formula & symmetry & system & functional & remark & result & measured \\
\hline
SnCdRbKCl6 & #146 & - & HISS+SOC & doubtful: the cell and its end members may not have kept one structure & mixing enthalpy with respect to R-3 Rb2CdSnCl6 and R-3 K2CdSnCl6 0.919 meV/atom & - \\
PdCoHf4 & #123 & - & HSE & - & N(E) within ~0.2 eV of E_F 0.521 states/eV per atom; near-E_F spin polarization -4.85 %; maximum atom-resolved spin moment 1.709 Bohr magnetons & - \\
GaSnAgF6 & #143 & +3% biaxial strain in (0001), no Poisson relaxation & r²SCAN & - & calculated E_g^dir 4.198 eV & - \\
pyrite-type RuS2 & Pa-3 & at 3 GPa & PET-OMAD-S (machine-learned potential) & - & cell volume per atom 14.2 Å^3/atom & RuS2 (Pa-3) at ambient pressure: volume 14.72 Å³/atom (diffraction) \\
CdAg2GeSe2Te2 & #5 & -0.5% axial strain in the [010] direction & M06-SX & - & calculated energy band gap 0.86 eV & - \\
CuF3 (copper(III) fluoride) & #12 & -1.6% isotropic strain within the (001) plane & r2SCAN+D3(BJ) & - & unit cell dimension a 4.917 Å; lattice parameter b 8.505 Å; c 4.779 Å; density 4.258 g/cc; average nearest-neighbour interatomic distance 1.888 Å; d_min(Cu–first shell) 1.887 Å & - \\
ZnRuLaB2 & #119 & - & HSE & - & elastic stiffness c33 172.6 GPa; elastic stiffness c44 57.78 GPa; Hill-averaged Poisson ratio 0.258; speed of sound (longitudinal, polycrystalline) 5.424 km/s; polycrystalline transverse sound velocity 3.096 km/s; elastic Debye temperature θ_D 416.3 K & - \\
Pt7CuGe2 & #8 & - & SevenNet-0 (machine-learned potential) & - & incompressibility 169 GPa & - \\
Sn2SrBaN4 & #82 & +0.5% axial strain in the [110] direction & GGA-PBEsol & - & calculated energy band gap 1.23 eV & - \\
SrAl2Ge2O8 & P-3 & - & HSE & - & calculated energy band gap 5.73 eV & - \\
CaGeN & #129 & +2% axial strain in the [001] direction & LDA & - & calculated energy band gap 0.00 eV & - \\
AgV & #129 & - & PBEsol+SOC & - & N(E) within ~0.2 eV of E_F 0.950 states/eV per atom & - \\
SnAg2Cl6 & #148 & - & PET-MAD-S 1.6 (machine-learned potential) & - & lowest optical phonon frequency at Γ (imaginary shown as negative) 25.52 cm-1 & - \\
SiAsS & #2 & +2.4% axial strain along [100] at fixed cross-section & rev-vdW-DF2 & - & ΔE vs. the undeformed cell 1.469 meV/atom; longitudinal stress in uniaxial tension (+) or compression (−) 0.824 GPa & - \\
Cd3MgS3Se & #156 & under 1 GPa & r2SCAN+D4 & - & cell volume per atom 24.9 Å^3/atom & - \\
Ar (argon) & #194 & under 3 GPa & HSE06+D3 & doubtful: two programs disagree under rVV10 & lowest optical phonon frequency at Γ (imaginary shown as negative) 53.11 cm-1 & - \\
Al2ZnCu4Ti & #123 & - & LDA & - & E_form -0.23 eV atom⁻¹ & - \\
BiCrO3 (bismuth chromite) & #167 & - & HSE & not the ground state & cell volume per atom 11.5 Å^3/atom & BiCrO3 (C2/c): volume 11.79 Å³/atom (130 K, diffraction) \\
CoYBN & #129 & - & MACE-MPA-0 (machine-learned potential) & - & elastic stiffness c44 99.07 GPa; Hill-averaged Poisson ratio 0.274; speed of sound (longitudinal, polycrystalline) 7.158 km/s; polycrystalline transverse sound velocity 3.993 km/s; elastic Debye temperature θ_D 591.5 K & - \\
Li6S2Se & I4/mmm & +1.5% biaxial strain in the (001) plane, other dimensions held & GGA-PBEsol & - & static dielectric constant κ 8.0 & - \\
Nb5MoN6 & #189 & - & LDA & - & calculated energy band gap 0.00 eV & - \\
Si4GeC3 & #215 & - & PET-OMAD-S (machine-learned potential) & metallic, and in good metals electrons carry most of the heat; the lattice part leaves out scattering by electrons, so may be too high & lattice thermal conductivity (κ_xx + κ_yy + κ_zz)/3 at 300 K 68.97 W m-1 K-1; mean κ_lat of the monoisotopic crystal at T = 300 K 82.71 W m-1 K-1 & - \\
stannite-type SnCdCu2Te4 & - & +2.25% axial strain in the [100] direction & HSE & - & cell volume per atom 30.7 Å^3/atom & - \\
GeSi3 & #63 & -0.75% isotropic strain within the (001) plane & GFN1-xTB (tight binding) & - & ΔE vs. the undeformed cell 1.275 meV/atom; half-trace of the in-plane stress tensor (compression negative) -1.214 GPa & - \\